Lu substituting for Pb (3-fold site) in Pb3O4 (P42/mbc) (1 in 12) was studied in HSE06 hybrid DFT, where its calculated widest gap near the Fermi level equals 1.843 eV and its calculated gap between filled and empty levels equals 0.000 eV. Experimentally, undoped Pb3O4 (P42/mbc) has a band gap of 2.1 eV (powder, optical). Ir_Ge in chalcopyrite ZnGeP₂ (site fraction 1/8) was studied in HSE06 hybrid DFT (remark: doubtful), where its calculated widest gap near the Fermi level equals 0.444 eV, its net spin moment of the cell equals 1 μB and its largest spin moment on one atom equals 0.414 μB. In experiments on undoped ZnGeP2 (chalcopyrite, I-42d), the band gap is 2.2 eV (0 K, direct). Al_C in monoclinic C1 Cs1 F3 O1 (P2₁/c) (12.5% Al doping) was studied in HSE12 (remark: doubtful), where its calculated widest gap near the Fermi level equals 4.075 eV. Cu substituting for Ta in LaTaO4 (Cmc21) (1 in 4) was studied in HSE06 hybrid DFT, where its calculated widest gap near the Fermi level equals 3.265 eV and its calculated gap between filled and empty levels equals 1.276 eV. Within HLE16, monoclinic Hg1 Te3 Zn2 (C2) is found to have a calculated widest gap near the Fermi level of 0.945 eV and a calculated gap between filled and empty levels of 0.945 eV. Fe substituting for V in zircon-type ScVO4 (I41/amd) (25% Fe) was studied in DD-r²SCANH, where its calculated widest gap near the Fermi level equals 2.658 eV, its calculated gap between filled and empty levels equals 2.658 eV, its net spin moment of the cell equals 3 μB and its largest spin moment on one atom equals 2.498 μB. When undoped ScVO4 (I41/amd) is measured, the optical gap is 3.49 eV (77 K, lowest band of the luminescence excitation spectrum). Sb substituting for Ge in Cs2GeP2 (Ibam) (1 in 6) was studied in DFT-LDA (remark: doubtful: the moment doesn't fit the electron count, so bands are partly filled on this k-mesh), where its calculated widest gap near the Fermi level equals 0.442 eV and its calculated gap between filled and empty levels equals 0.000 eV. Within DFT (PBEsol), Bi substituting for As in NaAg2AsO4 (I-42m) (1 in 4) (remark: doubtful) is found to have a calculated widest gap near the Fermi level of 0.313 eV. Within r²SCANh, neutral Oᵢ in cubic Lu1 O6 Ra2 Sb1 (Fm3̄m) (30-atom host supercell) (remark: doubtful) is found to have a calculated widest gap near the Fermi level of 2.337 eV. W_Mg in chalcopyrite MgGeP₂ (25% W doping) was studied in HSE06 hybrid DFT, where its calculated widest gap near the Fermi level equals 0.281 eV and its calculated gap between filled and empty levels equals 0.000 eV. Measurements on undoped MgGeP2 (sphalerite, F-43m) find a band gap of 2.0 eV. Within HISS, neutral Ge_Te in a sheet of Ge1 Te1 (32-atom host supercell) is found to have a calculated widest gap near the Fermi level of 1.554 eV and a calculated gap between filled and empty levels of 1.554 eV. Sc_Mg in tetragonal As2 Mg1 (I4₁22) (site fraction 1/8) was studied in HSE06 hybrid DFT, where its calculated widest gap near the Fermi level equals 1.171 eV and its calculated gap between filled and empty levels equals 0.000 eV. Within HSE06 hybrid DFT, monoclinic Hf1 S3 (P2₁/m) is found to have a calculated widest gap near the Fermi level of 1.971 eV and a calculated gap between filled and empty levels of 1.971 eV. In experiments on it, the optical gap is 1.95 eV (ZrSe3 type, diffuse reflectance spectroscopy). Within DFT-LDA, Rb3NaRu2O8 (P-3m1) is found to have a calculated widest gap near the Fermi level of 1.913 eV and a calculated gap between filled and empty levels of 0.319 eV. Within HISS+SOC, Hg_Zn in orthorhombic ordered Cd₀.₅Zn₀.₅Se₀.₅Te₀.₅ (I2₁2₁2₁) (site fraction 1/8) is found to have a calculated widest gap near the Fermi level of 1.534 eV and a calculated gap between filled and empty levels of 1.534 eV. A neutral Mn vacancy in CaMg2MnSe4 (Fmmm) (32-atom cell) was studied in DSH, where its calculated widest gap near the Fermi level equals 1.467 eV, its calculated gap between filled and empty levels equals 0.363 eV, its net spin moment of the cell equals 3 μB and its largest spin moment on one atom equals 4.705 μB. Sb_Bi in trigonal Bi2 O6 U1 (P3̄m1) (site fraction 1/8) was studied in DD-RSH-CAM, where its calculated widest gap near the Fermi level equals 3.125 eV and its calculated gap between filled and empty levels equals 3.125 eV. Within LAK, tetragonal Ge2 Nb1 O8 Y1 (I4̄m2) is found to have a calculated widest gap near the Fermi level of 3.487 eV and a calculated gap between filled and empty levels of 3.487 eV. Within HSE06 hybrid DFT, O_Cl (site 1 of 3) in monoclinic Ca1 Cl6 Cs1 Mn1 (C2) (site fraction 1/18) (remark: doubtful) is found to have a calculated widest gap near the Fermi level of 1.901 eV. Al_As (3-fold site) in monoclinic As₂Te₃ (site fraction 1/12) was studied in evGW@r²SCAN (remark: doubtful: the step to a band edge, which was taken from another method's bands, may not hold here), where its calculated widest gap near the Fermi level equals 0.825 eV and its calculated gap between filled and empty levels equals 0.825 eV. Measurements on undoped As2Te3 (C2/m) find a band gap of 1.0 eV (298 K). Within HSE12, As_S (site 3 of 3) in trigonal ordered Mg₀.₅Cd₀.₅S₀.₅Se₀.₅ (P3m1) (site fraction 1/9) is found to have a calculated widest gap near the Fermi level of 1.371 eV, a calculated gap between filled and empty levels of 1.371 eV, a net spin moment of the cell of 1 μB and a largest spin moment on one atom of 0.407 μB. Within HSE06 hybrid DFT, tetragonal Pb1 Se2 (I4/mcm) is found to have a calculated widest gap near the Fermi level of 0.288 eV and a calculated gap between filled and empty levels of 0.288 eV. tetragonal As1 Mn1 O8 Y2 (I4̄m2) was studied in RS-DDH, where its calculated widest gap near the Fermi level equals 3.901 eV, its calculated gap between filled and empty levels equals 3.901 eV and its largest spin moment on one atom equals 1.608 μB. Within PBEsol+SOC, periclase (MgO) is found to have a calculated widest gap near the Fermi level of 4.695 eV and a calculated gap between filled and empty levels of 4.695 eV. Experimentally, it has a band gap of 7.77 eV (rocksalt, 300 K). Re_Mg in zinc-blende MgSe (site fraction 1/27) was studied in LC-ωPBE (remark: doubtful), where its calculated widest gap near the Fermi level equals 5.491 eV and its calculated gap between filled and empty levels equals 5.491 eV. Experimentally, undoped MgSe (zinc blende, F-43m) has a band gap of 4.05 eV (300 K). tetragonal Br4 I2 Pd1 Rb2 (I4/mmm) was studied in r²SCAN+SOC, where its calculated widest gap near the Fermi level equals 0.470 eV and its calculated gap between filled and empty levels equals 0.470 eV. Be substituting for Mg in MgHg2Te3 (Imm2) (1 in 5) was studied in HSE06 hybrid DFT, where its calculated widest gap near the Fermi level equals 0.928 eV and its calculated gap between filled and empty levels equals 0.928 eV. Within r²SCAN+D3(BJ)-ATM, a 2D slab of Mo1 S1 Se1 is found to have a calculated widest gap near the Fermi level of 1.650 eV and a calculated gap between filled and empty levels of 1.650 eV. Hg_B in rhombohedral B2 Ba1 O6 V1 (R3̄) (site fraction 1/8) was studied in HSE06 hybrid DFT (remark: doubtful), where its calculated widest gap near the Fermi level equals 1.972 eV. monoclinic Al1 N7 Sc6 (C2/m) was studied in HSE06 hybrid DFT, where its calculated widest gap near the Fermi level equals 1.179 eV and its calculated gap between filled and empty levels equals 1.179 eV. S substituting for As in Al2PAs (Pca21) (1 in 8) was studied in HSE06 hybrid DFT (remark: doubtful), where its calculated widest gap near the Fermi level equals 0.553 eV. Within PBEsol0, Cs3Li3Fe3AsS5 (P-1) (close pair) is found to have a calculated widest gap near the Fermi level of 1.293 eV, a calculated gap between filled and empty levels of 1.293 eV, a net spin moment of the cell of 24 μB and a largest spin moment on one atom of 3.548 μB.